| Compound | Symmetry | Case | observed | Method | Remark | Highest optical phonon frequency at Γ [cm⁻¹] |
|---|---|---|---|---|---|---|
| Nb2NiAl8 intermetallic | P4/mmm | - | - | MACE-MPA-0 (machine-learned potential) | without LO-TO splitting | 387 |
| CdHg4Te5 | I-4m2 | - | Hg0.8Cd0.2Te (alloy, F-43m): highest zone-centre phonon 151.5 cm⁻¹ (film, 300 K, far-infrared reflectivity) | r2SCAN | without LO-TO splitting | 145 |
| tin sulfide Sn2S5 | C2/m | - | - | HSE06 | without LO-TO splitting | 490 |
| copper germanium telluride (Cu2GeTe3) | Imm2 | ε_biax = +1% in the (010) plane | - | PET-MAD-S 1.6 (machine-learned potential) | without LO-TO splitting | 214 |
| lanthanum copper sulfide LaCuS2 | P3m1 | at 3 GPa | - | r2SCAN | without LO-TO splitting | 341 |
| Li2Hg2PSb | R3m | at the lattice parameters of Li2Cd2PSb | - | PBEsol | without LO-TO splitting | 307 |
| BaZnGe | P63/mmc | on the lattice of CaZnGe | - | PET-MAD-S 1.6 (machine-learned potential) | without LO-TO splitting | 253 |
| zinc gallate spinel | - | +3% axial strain along [110] at fixed cross-section | unstrained ZnGa2O4 (Fd-3m): highest zone-centre phonon 714 cm⁻¹ (Raman) | HSE06 | without LO-TO splitting | 689 |
| Ga4Al2N4SbP | Cm | ε_biax = -1.5% in the (100) plane | - | r2SCAN | without LO-TO splitting | 697 |
| zirconium platinum gallium antimonide Zr2Pt2GaSb | I-42d | - | - | PET-MAD-S 1.6 (machine-learned potential) | without LO-TO splitting | 223 |
| ScAu2Si2 | I4/mmm | - | - | HSE06 | without LO-TO splitting | 543 |
| Mo2VC2 | R-3m | - | - | PBEsol | without LO-TO splitting | 708 |